Simulation summary

Nb3In [Pm-3n]
functional: MACE-MPA-0 (machine-learned potential)
volume per atom: 18.9 Å³ per atom
observed: volume = 18.64 Å³/atom (diffraction)